Computed values

Y$_2$Ge$_2$O$_7$ [C2/m] / DFT-HSE06 / calculated band-gap energy 5.91 eV
B$_2$AsP [P$\bar{4}$m2], (1,1) superlattice / DFT-PBEsol / average volume per atom 12.6 Å^3/atom
MgCsN$_3$O$_6$ [R3] / DFT-PBEsol / static dielectric constant ε$_0$ 6.7
Rb5KO2Te [P4/mmm, No. 123] / HISS / electron effective mass 0.55 m₀
1T-PdSe2 [P-3m1], +2% uniaxial strain along [0001], other dimensions held / MACE-MPA-0 (machine-learned potential) (remark: without LO-TO splitting) / top zone-centre optical mode 191 cm⁻¹; vs experiment: unstrained PdSe2 (orthorhombic puckered pentagonal layered, Pbca): highest zone-centre phonon 271.5 cm⁻¹ (300 K, Raman)
SnNi$_5$ [Cmmm] / N12 (remark: doubtful) / average volume per atom 11.7 Å^3/atom
Zn2Sb2O7 [C2/c] / DFT-r2SCAN / static dielectric constant ε$_0$ 9.9
Al$_3$Co$_2$Si [Pn$\bar{3}$m] / GAM / average DOS within approximately ±0.4 eV of the Fermi level 0.641 states/eV per atom / shear modulus (VRH average) 46.50 GPa / aggregate Young's modulus Y (VRH) 125.8 GPa / max. Γ phonon freq. (computed cell) 403.9 cm⁻¹ / energy of mixing ΔE$_{mix}$ (reference states: CoSi$_2$ and CoAl$_2$, both in space group Fm$\bar{3}$m) 30.69 meV per atom / Poisson's ratio (Voigt–Reuss–Hill average) 0.352